Compound & Symmetry & System & Method & Result & measured \\
\hline
orthorhombic dibarium titanate (Ba$_{2}$TiO$_{4}$) & Fmm2, No. 42 & - & DFT-PBEsol & D$_{calc}$ 6.13 g/cm³; energy relative to competing phases -12 meV atom⁻¹ & Ba2TiO4 (P21/c): density = 5.3 g/cm³ (pycnometric) \\
cubic Sc$_{7}$Se$_{8}$ & Fm$\bar{3}$m, No. 225 & - & DFT-r2SCAN & mean atomic volume 21 Å3/atom & - \\
Ir2Pt6BeSi3 & R3m & - & DFT-r2SCAN & minimum Grüneisen parameter of zone-center modes above 50 cm⁻¹ 1.73; mode Grüneisen parameter of the highest-frequency zone-center phonon 2.38; pressure coefficient dν/dP of the highest optical mode at Γ 5.12 cm⁻¹ per GPa; frequency of the highest optical mode at q = 0 neglecting LO–TO splitting 513 1/cm; Raman pressure coefficient ∂ω/∂p (highest-frequency Raman line) 5.12 cm⁻¹ per GPa; bulk modulus under hydrostatic pressure 238 GPa & - \\
cubic Ru$_{3}$ReSi$_{4}$ & Im$\bar{3}$m, No. 229 & - & phonons alone in r2SCAN, at 300 K & mean free path of conduction electrons at room temperature with the r2SCAN meta-GGA 13.0 nm & - \\
CdZnO2 & P3m1 & - & perturbation theory (r2SCAN) & ε$_{∞}$ used in AMSET 6.0 & - \\
cubic Ni$_{2}$LiO$_{4}$ & P4$_{3}$32, No. 212 & gap: own, wavelength: 365, period: 100, width: 30, height: 150 & Meep, on r2SCAN+U & wire grid polarizer contrast ratio at 365 nm 25.6 dB; optical transmission through the wire-grid polarizer (WGP) at 365 nm 66 % & - \\
monoclinic Si$_{3}$As$_{4}$O$_{12}$ (001) surface & C2, No. 5 & - & r2SCAN+rVV10 & E$_{surf}$ 0.3 J m-2 & - \\
orthorhombic nitrogen oxide trifluoride (NOF$_{3}$) & Pnma, No. 62 & - & HSE06+D3 & magnetic moment 0.0 μB per atom & - \\
La2Y2Hf3O12 & P-1 & - & DFT-HSE06 & theoretical smallest valence-to-conduction band separation at the same k-point 6.00 eV; D$_{calc}$ 7.42 g/cm³; energy relative to competing phases 44 meV atom⁻¹ & - \\
trigonal Zr$_{4}$Ni$_{3}$S$_{8}$ & P3m1, No. 156 & - & DFT-r2SCAN & theoretical smallest valence-to-conduction band separation at the same k-point 0.50 eV & - \\
trigonal GaZnON & P3m1, No. 156 & - & HSEsol & theoretical band gap 2.7 eV & - \\
cubic CoScSb & F$\bar{4}$3m, No. 216 & - & DFT-r2SCAN & D$_{calc}$ 6.60 g/cm³; energy relative to competing phases 129 meV atom⁻¹; cohesive energy 4.38 eV/atom; DOS(E$_{F}$) 1.05 per eV per atom & - \\
CuGe3N4 & Aea2 & - & r2SCAN+rVV10 & enthalpy of formation -0.1 eV/atom & - \\
hexagonal Mn$_{3}$Sb & P6$_{3}$/mmc, No. 194 & double counting: fixed, bands: r2scan, kelvin: 600 & r2SCAN+DMFT at 600 K with a fixed double counting, paramagnetic, with an assumed rate for phonons & dc resistivity ρ at T = 600 K (DMFT) 209 μΩ-cm; DMFT thermopower in the paramagnetic state at 600 K 3 μV/K & - \\
monoclinic ScSe$_{2}$ & C2/m, No. 12 & - & DFT-HSE06 & theoretical band gap 0.9 eV & - \\
orthorhombic arsenic(III) selenide (As$_{2}$Se$_{3}$) & Cmcm, No. 63 & - & DFT-r2SCAN & enthalpy of formation -0.1 eV/atom & As2Se3 (P21/c): formation enthalpy = -85.9 kJ/mol, or -0.178 eV per atom (at 298 K, by fluorine combustion calorimetry) \\